BeGeP2 (I-42d), at 300 K / DFT-r2SCAN / frequency at 50% cumulative lattice thermal conductivity: 76 1/cm / frequency at 90% cumulative lattice thermal conductivity: 136 1/cm
ReGaSi (P4/nmm), at 600 K / DFT-r2SCAN / phonon frequency below which 50% of the heat is carried for a grain size of 100 nm: 124 1/cm / phonon frequency below which 90% of the heat is carried for a grain size of 100 nm: 208 1/cm
NaCl·2H2O (P21/c), electrons / HSE06+SOC / thermoelectric power at 600 K and a carrier density of 1e+18 cm⁻³: -488 μV/K / thermoelectric power at 600 K and a carrier density of 1e+19 cm⁻³: -292 μV/K / thermoelectric power at 600 K and a carrier density of 1e+20 cm⁻³: -120 μV/K
BaMg2P2 (P-3m1) / HSE06+SOC / intrinsic thermopower at 900 K with a scattering rate proportional to the density of states: -535 μV/K
CuMnSnS4 (Imma) / DFT-r2SCAN / Sn a-axis RMS displacement at 298 K: 0.096 angstrom / rms vibrational amplitude of Sn in the b direction at 298 K: 0.084 angstrom / 298 K rms displacement ⟨u_c²⟩^(1/2) of tin atoms: 0.094 angstrom / S a-axis RMS displacement at 298 K: 0.092 angstrom / rms vibrational amplitude of S in the b direction at 298 K: 0.090 angstrom / 298 K rms displacement ⟨u_c²⟩^(1/2) of sulfur atoms: 0.095 angstrom
samarium arsenate (I4_1/amd) / DFT-r2SCAN / phonon free energy Fph(50 K): 71 meV per atom / phonon free energy Fph(100 K): 70 meV per atom / phonon free energy Fph(200 K): 60 meV per atom / phonon free energy Fph(298 K): 43 meV per atom / phonon free energy Fph(600 K): -45 meV per atom / phonon free energy Fph(1000 K): -215 meV per atom
VRuAs (F-43m), holes / r2SCAN+SOC (remark: The undoped crystal's own electrons and holes change the coefficient by 10 μV/K or more up to 10¹⁹ per cm³ at 600 K and up to 10²⁰ at 900 K, and the second set's often at heavier doping and lower temperature too. Those values, of which some even have their sign reversed, hang on the gap, and on giving electrons and holes the same relaxation time. r2SCAN usually makes a gap too narrow. HSE06 gives these bands a gap of 1.08 eV) / thermoelectric power at 300 K and a carrier density of 1e+18 cm⁻³: 632 μV/K / thermoelectric power at 300 K and a carrier density of 1e+19 cm⁻³: 435 μV/K / thermoelectric power at 300 K and a carrier density of 1e+20 cm⁻³: 245 μV/K / thermoelectric power at 300 K and a carrier density of 1e+21 cm⁻³: 89 μV/K
ZnScAlS4 (Imma) / DFT-r2SCAN / wavenumber of the highest-lying longitudinal polar phonon: 437 1/cm
Ba3Zn2As4 (C2/m), holes / HSE06+SOC / thermoelectric power at 600 K and a carrier density of 1e+18 cm⁻³: -6 μV/K / thermoelectric power at 600 K and a carrier density of 1e+19 cm⁻³: 1 μV/K / thermoelectric power at 600 K and a carrier density of 1e+20 cm⁻³: 60 μV/K / thermoelectric power at 600 K and a carrier density of 1e+21 cm⁻³: 17 μV/K
orthorhombic palladium diselenide (Pbca) / r2SCAN+rVV10 (remark: without LO-TO splitting) / maximum zone-center phonon frequency (no LO-TO splitting): 266 1/cm [experiment: highest zone-centre phonon 271.5 cm⁻¹ (orthorhombic puckered pentagonal layered, 300 K, Raman)]
Ag6TaVS8 (P-4m2) / r2SCAN+rVV10 / phonon free energy Fph(50 K): 34 meV per atom / phonon free energy Fph(100 K): 28 meV per atom / phonon free energy Fph(200 K): 6 meV per atom / phonon free energy Fph(298 K): -27 meV per atom / phonon free energy Fph(600 K): -168 meV per atom / phonon free energy Fph(1000 K): -415 meV per atom
TiV2O7 (Pa-3) / DFT-r2SCAN / high-frequency edge of the phonon DOS: 1050 1/cm / mean vibrational frequency: 395 1/cm / TD derived from the average phonon frequency: 757 K / maximum phonon gap: 189 1/cm / zero-point vibrational energy (ZPVE): 73.4 meV per atom / cv at 298 K: 0.699 kJ/(kg K)
Rb2Be2Si2O7 (Pnn2) / DFT-r2SCAN / electron Fröhlich coupling constant: 3.35 / Eb (electron polaron): 165 meV / polaron mass for electrons: 1.0 mₑ / Fröhlich coupling constant α for holes: 9.02 / effective LO phonon energy ħω_LO: 47 meV
Sr3LaMn2W2O12 (P1) / r2SCAN+U / O a-axis RMS displacement at 298 K: 0.091 angstrom / rms vibrational amplitude of O in the b direction at 298 K: 0.094 angstrom / 298 K rms displacement ⟨u_c²⟩^(1/2) of oxygen atoms: 0.093 angstrom
Mg2VO3 (P-3m1) / PBEsol+U / centre of the most intense infrared absorption band: 436 1/cm / intensity of the strongest IR band: 1582 km/mol / total infrared intensity: 3432 km/mol / wavenumber of the highest-lying longitudinal polar phonon: 678 1/cm
CaAu2F8 (I422), holes / r2SCAN+SOC / thermoelectric power at 300 K and a carrier density of 1e+18 cm⁻³: 766 μV/K / thermoelectric power at 300 K and a carrier density of 1e+19 cm⁻³: 568 μV/K / thermoelectric power at 300 K and a carrier density of 1e+20 cm⁻³: 372 μV/K / thermoelectric power at 300 K and a carrier density of 1e+21 cm⁻³: 190 μV/K
Zr2TiSe6 (C2/m), holes / r2SCAN+SOC (remark: The undoped crystal's own electrons and holes change the coefficient by 10 μV/K or more up to 10¹⁹ per cm³ at 300 K, up to 10²⁰ at 600 K and up to 10²⁰ at 900 K, and the second set's often at heavier doping and lower temperature too. Those values hang on the gap, and on giving electrons and holes the same relaxation time. r2SCAN usually makes a gap too narrow. HSE06 gives these bands a gap of 0.47 eV) / maximum power factor per unit relaxation time (PF/τ) for Seebeck magnitudes ≥ 100 μV/K at 300 K: 7.5 ×10¹⁰ W/(m K² s)
Ca2Pt3Zn (R-3m) / PBEsol+SOC / plasma frequency along the a axis: 3.1 eV / plasma energy along the c axis: 4.1 eV
LaZnAl2Si (I4mm) / DFT-r2SCAN / superconducting critical temperature Tc at μ* = 0.10: 3.0 K / superconducting critical temperature Tc at μ* = 0.16: 1.0 K
BaZnB2O5 (C2) / DFT-r2SCAN / longitudinal e_max: 0.34 C/m² / max. longitudinal piezo coefficient d: 5.5 pC/N / highest piezoelectric d constant for shear deformation: 10.9 pC/N / magnitude of the hydrostatic piezoelectric coefficient dh: 1.3 pC/N / maximum longitudinal piezoelectric voltage coefficient: 80.3 mV m/N / highest thickness coupling coefficient k_t²: 1.0 %
Ba3Al2HfO8 (P-3m1) / DFT-HSE06 / high-frequency dielectric constant: 3.49 / real part of the refractive index: 1.87 / optical birefringence: 0.035 / reflectivity below the band gap: 0.091 / electronic polarisability: 22.9 Å³ per formula unit
magnesium tungstate (C2/c), at 600 K / r2SCAN+rVV10 / median free path ℓ of the phonons that carry heat: 10 nm / thermal-conductivity-weighted median phonon group velocity: 2.6 km s⁻¹ / median lifetime of heat-carrying phonons: 3.5 ps
HfGeSe (P4/nmm) / DFT-r2SCAN / phonon free energy Fph(50 K): 29 meV per atom / phonon free energy Fph(100 K): 26 meV per atom / phonon free energy Fph(200 K): 7 meV per atom / phonon free energy Fph(298 K): -23 meV per atom / phonon free energy Fph(600 K): -157 meV per atom / phonon free energy Fph(1000 K): -396 meV per atom
SrMn2As2 (I4/mmm) / DFT-r2SCAN / E_hull: 0.0 meV per atom / cohesive energy: 3.72 eV atom⁻¹ / mass density: 5.28 g/cm^3